First-principles data

PBEsol+DMFT gives orthorhombic Cr4N (space group No. 65) a largest lasting moment of a d shell in the paramagnet of 0.537 μB, a largest instantaneous moment of a d shell of 2.127 μB and a mass enhancement of the quasiparticles of 1.525. HSE06 gives tetragonal Cs4RbCuO2S (space group No. 123) a mean electron effective mass of 0.54 electron masses. BLYP+D3 gives rock-salt CaO (space group Fm-3m) (+2% biaxial strain in the (110) plane) a volume of 14 Å³ per atom. As measured, unstrained CaO (Fm-3m) has a volume of 13.97 Å³/atom (293 K, diffraction). SevenNet-0 (machine-learned potential) predicts that trigonal In2Ga2As3Sb (space group No. 156) (at 1 gigapascals) (remark: without LO-TO splitting) has a highest zone-center phonon frequency of 220 cm⁻¹. PET-OMAD-S (machine-learned potential) predicts that tetragonal MgAgCu2 (space group No. 119) has a bulk modulus of 100 GPa. PBEsol gives cubic double perovskite Sr2AlTaO6 (biaxial ε∥ = +3%, (110) plane) a volume of 12 Å³ per atom. PBEsol gives ScAl2N3 (space group Cmc21) (remark: without LO-TO splitting) a highest zone-center phonon frequency of 775 cm⁻¹. r2SCAN gives orthorhombic Ba2Sr2Li3AgAs4 (space group No. 44) (remark: doubtful) a static dielectric constant of 21. QSGW gives cubic NbPtGa (space group No. 216) a calculated band gap of 0.9 eV. r2SCAN predicts that In3PAsSb (space group Cm) has a bulk modulus of 55 GPa. r2SCAN0 predicts that BaAu2SiSe4 (space group I222) has a calculated band gap of 2.5 eV. LDA predicts that B1 TiC (+0.5% [110] uniaxial strain) (remark: without LO-TO splitting) has a highest zone-center phonon frequency of 555 cm⁻¹. rev-vdW-DF2 predicts that orthorhombic Pt2SeS (space group No. 69) (uniaxially strained by -2.25% along [100], zero transverse strain) (remark: without LO-TO splitting) has a highest zone-center phonon frequency of 396 cm⁻¹. DD-r2SCANH predicts that In2O3 (space group R-3) has a calculated smallest direct gap of 3.716 eV. As measured, In2O3 (cubic, Ia-3) has a band gap of 2.8 eV (direct). r2SCAN predicts that Eu2Mg4AgAu (space group Amm2) has a net magnetic moment of 1.8 μB per atom. PET-OMat-S (machine-learned potential) gives orthorhombic BeCdSe2 (space group No. 26) a bulk modulus of 56 GPa.